DFT results

When Li16N8OTa2 [#148] is calculated with HSE, the theoretical direct gap Eg^dir is 4.60 eV, the theoretical electronic band gap Eg with SOC included is 4.50 eV and the theoretical direct band gap with SOC is 4.59 eV.

We ran HSE on NiOF3 [P-1] and found that its theoretical direct gap Eg^dir is 2.33 eV.

When Fr2Nb2O7Sr [#12] is calculated with HSE, the theoretical direct gap Eg^dir is 3.81 eV, the theoretical electronic band gap Eg with SOC included is 3.14 eV and the theoretical direct band gap with SOC is 3.73 eV.

We ran HSE on Sr4FeRh2O9 [P321] and found that its theoretical direct gap Eg^dir is 1.41 eV.

We ran HSE on As4Ca3Ge2 [#14] and found that its theoretical direct gap Eg^dir is 1.29 eV and its theoretical electronic band gap Eg with SOC included is 1.20 eV.

We ran HSE on CoO8V3 [#45] and found that its theoretical direct gap Eg^dir is 3.00 eV.

When LiCa2AcSe4 [P2/m] is calculated with HSE, the theoretical direct gap Eg^dir is 2.32 eV, the theoretical electronic band gap Eg with SOC included is 2.22 eV and the theoretical direct band gap with SOC is 2.22 eV.

We ran HSE on RbPuVCl6 [P-31c] and found that its theoretical direct gap Eg^dir is 2.82 eV.

We ran HSE on C16H14N2O4Zn [#2] and found that its theoretical direct gap Eg^dir is 4.53 eV and its theoretical electronic band gap Eg with SOC included is 4.50 eV.

We ran r²SCAN on Eu2B5O9(OH)·H2O [#1] and found that its theoretical direct gap Eg^dir is 0.86 eV.

We ran HSE on As2Be2Ca [#164] and found that its theoretical direct gap Eg^dir is 2.09 eV, its theoretical electronic band gap Eg with SOC included is 1.14 eV and its theoretical direct band gap with SOC is 1.98 eV.

When BCsGaHO9P2 [#14] is calculated with HSE, the theoretical direct gap Eg^dir is 6.91 eV and the theoretical electronic band gap Eg with SOC included is 6.89 eV.

When RbNa3Ag2Bi2 [Pm] is calculated with HSE, the theoretical direct gap Eg^dir is 0.86 eV, the theoretical electronic band gap Eg with SOC included is 0.39 eV and the theoretical direct band gap with SOC is 0.39 eV.

We ran HSE on K2Nb2O7Pb [#139] and found that its theoretical direct gap Eg^dir is 3.61 eV, its theoretical electronic band gap Eg with SOC included is 2.65 eV and its theoretical direct band gap with SOC is 3.60 eV.

When F4MnZn [#14] is calculated with HSE, the theoretical direct gap Eg^dir is 4.48 eV.

When TiMnIrGe [F-43m] is calculated with HSE, the theoretical direct gap Eg^dir is 2.01 eV, the theoretical electronic band gap Eg with SOC included is 1.23 eV and the theoretical direct band gap with SOC is 2.00 eV.

We ran HSE on Br5CuK2Mg [#36] and found that its theoretical direct gap Eg^dir is 3.48 eV and its theoretical electronic band gap Eg with SOC included is 3.46 eV.

When barium hexafluoroplatinate (BaPtF6) [#166] is calculated with HSE, the theoretical direct gap Eg^dir is 4.86 eV, the theoretical electronic band gap Eg with SOC included is 4.55 eV and the theoretical direct band gap with SOC is 4.66 eV.

Experimentally, V2O5 (Pmmn) has a smallest direct gap of 2.3 eV (powder, diffuse reflectance) and a band gap of 2.34 eV. When vanadium pentoxide (V2O5) [#9] is calculated with HSE, the theoretical direct gap Eg^dir is 3.20 eV and the theoretical electronic band gap Eg with SOC included is 2.98 eV.

When C4H4N2 [Pna21] is calculated with HSE, the theoretical direct gap Eg^dir is 4.92 eV and the theoretical electronic band gap Eg with SOC included is 4.76 eV.

When CuNi2F6 [C2/m] is calculated with HSE, the theoretical direct gap Eg^dir is 4.09 eV.

When KYb(CO3)2 [C2/c] is calculated with HSE, the theoretical direct gap Eg^dir is 4.08 eV.

We ran HSE on F5GeV [#15] and found that its theoretical direct gap Eg^dir is 3.15 eV.

When Rb2PdP2 [Cmcm] is calculated with HSE, the theoretical direct gap Eg^dir is 1.99 eV and the theoretical electronic band gap Eg with SOC included is 1.76 eV.